First-principles data

We ran PBEsol on Fr₂Li₂ZnHgSe₄ in No. 21 and found that its volume is 26.9 Å³/atom. When the (100) surface of SrAu2Al2 in I4/mmm (4.3 Å film) is calculated with HSE06 (remark: doubtful: it includes the strain energy of another functional's geometry), the surface energy is 1.07 J/m2. We ran r²SCAN+D3(BJ)-ATM on neutral hydrogen in an interstitial position in La₂Au₆Al in No. 164 (27-atom cell, μ_i = μ_i(pure element)) and found that its formation energy is 1.29 eV. When a tantalum substitutional on titanium in ZrTiSnS₆ in No. 156 (substitution level 1/4) is calculated with TASK (remark: doubtful), the net spin moment of the cell is 1 μB. We ran PET-MAD-S 1.6+D3(BJ) (machine-learned potential) on Li₂BaSrSb₂ in No. 164 (remark: without LO-TO splitting) and found that its highest zone-center phonon is 349 cm-1. When nickel disilicide in No. 225 is calculated with PBEsol+DMFT, the largest lasting moment of a d shell in the paramagnet is 0.000 μB and the largest instantaneous moment of a d shell is 0.974 μB. We ran PBEsol+SOC on a (100)-oriented surface of UCu₂Ge₂ in No. 139 (4.0 Å thick film) and found that its surface energy is 1.64 J/m2. When a palladium substitutional on copper in Co₃Cu in No. 187 (25% Pd doping) is calculated with r2SCAN, the density of states within about 0.4 eV of the Fermi level is 0.729 states/eV per atom, the spin polarisation near the Fermi level is -62.19 %, the net spin moment of the cell is 21.64 μB and the largest spin moment on one atom is 1.980 μB. We ran HLE16 on a neutral Rh interstitial in CsRhSe2 in P-3m1 (36-atom cell) and found that its computed widest gap near the Fermi level is 0.294 eV and its computed gap between filled and empty levels is 0.294 eV. When a (100)-oriented surface of In₃Al₂AsSb₄ in No. 5 (19.8 Å thick film) is calculated with HISS, the computed smallest direct gap is 1.494 eV. When a phosphorus substitutional on silicon in Li₄Mg₂SiGe in No. 35 (substitution level 1/4) is calculated with r2SCAN, the lattice constant a is 8.994 Å, the lattice constant b is 8.993 Å, the lattice constant c is 6.362 Å, the mean distance from the doped site to its 14 nearest neighbours is 2.982 Å and the change in volume per atom is -0.375 %. We ran r²SCAN+D3(BJ)-ATM on W substituting for Sc (3-fold site) in Sc3C2Sb in P63/mmc (1 in 18) (remark: doubtful: the cells may differ in a second way, such as a distortion that only some of them made, so their differences needn't come from the stated change) and found that its substitution energy is -0.38 eV. We ran PBEsol on a (100)-oriented surface of WFe₂Ni in No. 119 (7.2 Å thick film) and found that its surface energy is 3.32 J/m2. When a neutral nitrogen vacancy in Y₂SnN in No. 166 (28-atom cell, μ_i = μ_i(pure element)) is calculated with optPBE-vdW, the formation energy is 4.58 eV. When MgSn₅ in No. 189 is calculated with PBEsol, the lattice constant a is 5.685 Å, the lattice constant c is 5.429 Å, the density is 6.752 g/cm³, the mean distance to the nearest neighbour is 3.248 Å and the shortest distance between two atoms is 3.213 Å. We ran r2SCAN on ZrTi2Pd5 in Imm2 and found that its density is 9.264 g/cm³, its mean distance to the nearest neighbour is 2.690 Å, its lattice constant a is 4.728 Å, its lattice constant b is 4.731 Å, its lattice constant c is 23.05 Å and its mean distance from Ti to its 14 nearest neighbours is 2.948 Å. When Sr₂NiPdIn₂ in No. 31 is calculated with PBEsol, the formation energy is -0.45 eV/atom. When an oxygen substitutional on phosphorus (site 2 of 4) in In₄GaP₄Sb in No. 8 (substitution level 1/12) is calculated with r2SCAN, the substitution energy is -0.69 eV. When a (100)-oriented surface of ZrMn₂B₂ in No. 139 (6.7 Å thick film) is calculated with r2SCAN, the work function is 4.27 eV. When a (100)-oriented surface of ScPtIn₂ in No. 139 (9.0 Å thick film) is calculated with r2SCAN, the surface energy is 0.95 J/m2. When Tl substituting for Pb (site 1 of 4) in Pb4Sn2S3Se3 in Cm (25% Tl) is calculated with r2SCAN, the lattice constant a is 22.36 Å, the lattice constant b is 4.204 Å, the lattice constant c is 7.472 Å, the mean distance from the doped site to its 6 nearest neighbours is 3.172 Å and the change in volume per atom is -1.217 %. When BaCo2N2 in I4/mcm is calculated with HSE06, the density of states within about 0.4 eV of the Fermi level is 0.164 states/eV per atom. We ran r2SCAN on a (101)-oriented surface of LaPd₄In₂ in No. 139 (4.4 Å thick film) and found that its surface energy is 1.10 J/m2. We ran vdW-DF3-opt1 on InAlTe₃ in No. 160 and found that its formation energy is -0.30 eV/atom. We ran r2SCAN on a (110)-oriented surface of MgVRu₂ in No. 123 (8.4 Å thick film) and found that its work function is 4.52 eV. When MgCo₂O₃ in No. 71 is calculated with r2SCAN (remark: not the ground state; doubtful), the computed band gap is 0.59 eV. When Zr6MnSnPb in P-6 is calculated with PBEsol, the formation energy is -0.33 eV/atom. We ran HISS on a (11-20)-oriented surface of KNaCu₂Te₂ in No. 164 (4.4 Å thick film) and found that its computed smallest direct gap is 3.167 eV. When a neutral barium vacancy (site 1 of 2) in Ba₃NbFe₂O₉ in No. 164 (30-atom cell, μ_i = μ_i(pure element)) is calculated with r²SCAN+rVV10, the formation energy is 8.80 eV. When Ca₃SiO in No. 74 is calculated with HSE06, the lattice constant a is 6.654 Å, the lattice constant b is 9.413 Å, the lattice constant c is 6.678 Å, the density is 2.610 g/cm³, the mean distance to the nearest neighbour is 2.510 Å and the mean distance from Si to its 12 nearest neighbours is 3.334 Å. Experiment gives it a = 6.668, b = 9.43, c = 6.668 Å (single crystal, 295 K, single-crystal XRD, on the paper's own axes). We ran r2SCAN on a (001)-oriented surface of potassium dichloroiodate in No. 15 (4.3 Å thick film) and found that its surface energy is 0.08 J/m2. We ran r²SCAN+rVV10 on a (010)-oriented surface of Nb₅Cr in No. 65 (20.0 Å thick film) (remark: doubtful: it includes the strain energy of another functional's geometry) and found that its surface energy is 2.40 J/m2.